According to r2SCAN, an atomically thin sheet of ordered GaTe$_{0.5}$Se$_{0.5}$ (+0.5% biaxial strain in its plane) (remark: doubtful) has an ionization energy of 5.88 eV.
According to PBE, NiPdGe$_{2}$ (P2$_{1}$/m, #11) (+4.5% biaxial strain in the (010) plane, other dimensions held) has a mean distance to the nearest neighbour of 2.475 Å, a shortest distance from Pd to its first shell of neighbours of 2.575 Å and a longest distance from Pd to its first shell of neighbours of 3.089 Å.
At the PBEsol level, ZnCdAsF (P$\bar{6}$m2, #187) (at 6 GPa) shows a density of 5.844 g/cm³, a mean distance to the nearest neighbour of 2.357 Å and a mean distance from the Cd site to its 5 nearest neighbours of 2.449 Å.
According to PBEsol, Ni$_{3}$Pt$_{3}$Fe$_{2}$ (P4mm, #99) (-1% biaxial strain in the (001) plane) has a strain normal to the (001) plane of 1.317 %.
According to PBEsol, MgGeO$_{3}$ (Cm, #8) (-0.5% uniaxial strain along [100]) has a calculated band gap of 0.31 eV. As measured, unstrained MgGeO3 (Pbca) has an optical gap of 5.68 eV (polycrystal, 295 K, diffuse reflectance).
At the rev-vdW-DF2 level, AlPS$_{4}$ (I222, #23) (+0.8% biaxial strain in the (001) plane) (remark: without LO-TO splitting) shows a top optical phonon of 560 cm-1.
At the optB88-vdW level, ReSTe (R3m, #160) shows a density of states within about 0.2 eV of the Fermi level of 0.875 states/eV per atom and a mean Fermi velocity of 2.676 10⁵ m/s.
At the GFN1-xTB (tight binding) level, Al$_{4}$PAs$_{2}$Sb (Pmm2, #25) (remark: without LO-TO splitting) shows a top optical phonon of 413 cm-1.